TiSi2-type TiGe2, (100)-oriented surface, slab thickness = 6.2 Å by PET-MAD-S 1.6 (machine-learned potential) → surface energy γ 1.60 J/m^2
ordered Cd0.5Zn0.5SnO3 in R3, rhombohedral by PBE → G_VRH 37.53 GPa, polycrystalline Young's modulus (Hill) 102.6 GPa, stiffness matrix element C11 247.9 GPa, stiffness matrix element C12 123.0 GPa, stiffness matrix element C13 74.43 GPa, stiffness matrix element C33 162.6 GPa
Ge3Si2C in Imm2, orthorhombic by PBE+D3 → volume per atom 18.2 Å³ per atom
K2PtS2 in Immm, orthorhombic, (010)-oriented surface, slab thickness = 13.7 Å by HSE06@PBE → theoretical energy band gap 1.71 eV
MnCdPI in P3m1, trigonal, (11-20)-oriented surface, slab thickness = 7.8 Å by PBE (remark: doubtful: the cells may differ in a second way, such as a distortion that only some of them made, so their differences needn't come from the stated change) → EA 4.70 eV
monoclinic ZrO2 in P21/c, (001) surface, 7.8 Å film by PBEsol → theoretical energy band gap 3.88 eV [experimental value: bulk ZrO2 (P21/c): band gap = 5.5 eV]
ordered Sc0.5Al0.5N in Pmmn, orthorhombic, (010)-oriented surface, slab thickness = 8.7 Å by PBE (remark: doubtful: it includes the strain energy of another functional's geometry) → surface energy γ 0.95 J/m^2
PbBr2 in P-3m1, trigonal by rev-vdW-DF2 → ΔHf -1.14 eV atom⁻¹ [experimental value: PbBr2 (Pnma): formation enthalpy = -278.7 kJ/mol (standard enthalpy quoted from a thermochemical table)]
ordered WS0.5Se1.5 in Pmn21, orthorhombic, 2D sheet, 1 layer thick by LDA (remark: doubtful) → EA 3.91 eV
ordered SiTe0.5S1.5 in C2, monoclinic by PBE → theoretical largest energy gap near the Fermi level 2.208 eV, theoretical E_LUMO − E_HOMO 2.208 eV
PtNiGe2 in Pmn21, orthorhombic, (100)-oriented surface, slab thickness = 3.6 Å by PBEsol → mean NN distance 2.459 Å, slab thickness between the outermost nuclei 2.783 Å, minimum distance between any two atoms 2.459 Å
tetragonal beta-Bi2O3, (001)-oriented surface, slab thickness = 5.5 Å by PBEsol → surface energy γ 0.54 J/m^2
gamma-Ge3N4 in Fd-3m, cubic by PBE → ΔHf 0.08 eV atom⁻¹ [experimental value: Ge3N4 (phase not stated): formation enthalpy = -65.3 kJ/mol (298 K)]
Y2BNBr2, 2D sheet by PW91 (remark: doubtful) → electron work function 4.75 eV
ScBi2AlO6 in R3 by PBEsol → a-axis lattice constant 5.535 Å, unit cell dimension c 13.78 Å
AuTlGa in Imma by PBE+D3(BJ) (remark: doubtful: it includes the strain energy of another functional's geometry) → mixing energy relative to AuTl2 and AuGa2 in the I4/mcm structure 33.34 meV atom⁻¹
Zr3TaAl2C2 in P3m1 by revTPSS → mean density of states in a window of roughly ±0.4 eV centred on EF 0.368 states/eV per atom
PdTeSe in P213 by r2SCAN → mean density of states in a window of roughly ±0.4 eV centred on EF 0.531 states/eV per atom, mixing energy relative to PdTe2 and PdSe2 in the Pa-3 structure -5.455 meV atom⁻¹
Ti2NCl in P-6m2 by PBE → ΘD (elastic) 666.5 K
zinc-blende InSb by PBE → volume per atom 36.4 Å³ per atom [experimental value: volume = 34.12 Å³/atom (diffraction)]
KO3Cl phase II in R3m by HSE06@PBE → theoretical lowest direct bandgap 6.725 eV [experimental value: KO3Cl (P21/m): band gap = 8.0 eV (reflection and photoemission yield spectra)]
ZnSiS3 in R3m, rhombohedral, 2D sheet, N = 3 layers by PBE+D3(BJ) → cleavage energy Ecl 0.46 J/m^2
PtNi3Al4 in P4/mmm, (110) surface, 8.2 Å film by PBEsol → surface energy γ 1.62 J/m^2
TaNbSe2Te2 in P-6m2, As substituting for Se, 1 in 8 by PBE+D3(BJ) → substitutional energy 1.45 eV